Simulation summary

In₃ScSe₆ [R3]
functional: GGA-PBEsol
formation energy from the elements: -0.76 eV/atom

InGa2Al3Sb6 [P3m1]
functional: HSE
formation energy from the elements: -0.24 eV/atom

As₂NaO₇Sc [C2]
functional: r²SCAN
formation energy from the elements: -2.13 eV/atom

MoNTi [P4/nmm]
functional: GGA-PBEsol
formation energy from the elements: -1.19 eV/atom

InPd₃ [Pm3̄m]
functional: PET-MAD-S 1.6 (machine-learned potential)
formation energy from the elements: -0.49 eV/atom
measured: InPd3 (I4/mmm): formation enthalpy = -212.6 kJ/mol, or -0.5509 eV/atom (powder, 320 K, liquid-tin solution calorimetry)

CaAgSeBr [R-3m]
functional: SevenNet-0+D3(BJ) (machine-learned potential)
formation energy from the elements: -1.40 eV/atom

Co₂Si₃W [P4̄m2]
functional: GGA-PBEsol
formation energy from the elements: -0.44 eV/atom

CsLi2BiBr6 [R-3]
functional: r²SCAN
formation energy from the elements: -1.57 eV/atom

HfReTi₂ [Immm]
functional: LAK
remark: doubtful: it includes the strain energy of another functional's geometry
formation energy from the elements: -0.29 eV/atom

In₃O₆Sc [R3̄]
functional: DFT-LDA
formation energy from the elements: -2.40 eV/atom

As₂Ga₃InSb₂ [R3m]
functional: PET-MAD-S 1.6 (machine-learned potential)
formation energy from the elements: -0.31 eV/atom

PtSe₈Ti₃ [P3̄m1]
functional: rVV10
formation energy from the elements: -0.89 eV/atom

KRb₃S₂ [P4̄m2]
functional: HSE
formation energy from the elements: -1.09 eV/atom

BCaN₃Sr₂ [P4/mmm]
functional: SevenNet-l3i5 (machine-learned potential)
formation energy from the elements: -0.99 eV/atom

CNb₂Si₂Sr [P4/mmm]
functional: LAK
formation energy from the elements: -0.44 eV/atom

Zr3AuZn2 [P4mm]
functional: GGA-PBEsol
formation energy from the elements: -0.31 eV/atom

HfAgGe [P-6m2]
functional: GGA-PBEsol
formation energy from the elements: -0.26 eV/atom

CaCd2ZnS4 [R3m]
functional: GGA-PBEsol
formation energy from the elements: -0.95 eV/atom

AlGaY [P6̄m2]
functional: HSE
remark: doubtful: it includes the strain energy of another functional's geometry
formation energy from the elements: -0.67 eV/atom

AlAs₄Ga₃ [Pmm2]
functional: PET-MAD-S 1.6 (machine-learned potential)
formation energy from the elements: -0.49 eV/atom

S₄Se₂SnTa₂ [C2/m]
functional: rVV10
formation energy from the elements: -0.78 eV/atom

Nb₅Sc [Cmmm]
functional: HSE
remark: doubtful: it includes the strain energy of another functional's geometry
formation energy from the elements: 0.12 eV/atom

Co₄P₄SSe₃ [R3]
functional: GGA-PBEsol
formation energy from the elements: -0.58 eV/atom

Ga2PAs [P21/m]
functional: MS2
remark: doubtful: it includes the strain energy of another functional's geometry
formation energy from the elements: -0.22 eV/atom